{"formula": "CuNbO3", "sg": "P21/c, monoclinic", "xc": "PBE0", "calculated smallest direct gap [eV]": 2.729, "median energy of the optical transitions [eV]": 7.130, "measured": "CuNbO3 (C2/m): smallest direct gap 2.09 eV (powder, diffuse reflectance)"}
{"formula": "SrZrSO6", "sg": "P312", "xc": "DFT-LDA", "calculated smallest direct gap [eV]": 2.317}
{"formula": "bromoform (CHBr3)", "sg": "P63, hexagonal", "case": "under 3 GPa", "xc": "DFT-LDA", "calculated smallest direct gap [eV]": 3.303}
{"formula": "PtGeS", "sg": "Pca21", "xc": "hybrid DFT (HSE06)", "calculated smallest direct gap [eV]": 1.973, "hole mass (harmonic mean over directions) [m_e]": 0.355}
{"formula": "Hf3ZrO8", "sg": "I-42m", "xc": "HSE06@PBE", "calculated smallest direct gap [eV]": 6.471}
{"formula": "Ga4Al2As3Sb3", "sg": "P3m1, trigonal", "case": "biaxially strained by -3% in the (0001) plane", "xc": "N12-SX", "calculated smallest direct gap [eV]": 0.580}
{"formula": "α-niobium dioxide", "sg": "I41/a, tetragonal", "xc": "DSH", "calculated smallest direct gap [eV]": 1.699}
{"formula": "C16H6N4O4", "sg": "P21, monoclinic", "xc": "HSE06+D3(BJ)", "calculated smallest direct gap [eV]": 2.158}
{"formula": "SiI4", "sg": "I-42m", "xc": "DFT (r2SCAN)", "calculated smallest direct gap [eV]": 2.923}
{"formula": "C7H5Br2NO2", "sg": "P-1, triclinic", "case": "under 3 GPa", "xc": "DD-RSH-CAM", "calculated smallest direct gap [eV]": 4.902}
{"formula": "Cd2SeTe", "sg": "R3m", "case": "on the lattice of Hg2SeTe", "xc": "hybrid DFT (HSE06)", "calculated smallest direct gap [eV]": 1.048}
{"formula": "Rb3TcO4", "sg": "I-42m, tetragonal", "case": "-1% strain applied along the [100] axis", "xc": "RS-DDH", "calculated smallest direct gap [eV]": 3.728}
{"formula": "Al3Ga3S6TeSe2", "sg": "Cm, monoclinic", "xc": "DFT (r2SCAN)", "calculated smallest direct gap [eV]": 1.168}
{"formula": "magnesium cyanamide", "sg": "I-42d, tetragonal", "xc": "HSE06@PBE", "calculated smallest direct gap [eV]": 5.650}
{"formula": "In6GaAs7", "sg": "R3", "case": "on the lattice of In6GaP7", "xc": "hybrid DFT (HSE06)", "calculated smallest direct gap [eV]": 1.147}
{"formula": "ZrSnPtS6", "sg": "P-31c, trigonal", "xc": "optB86b-vdW", "calculated smallest direct gap [eV]": 1.311}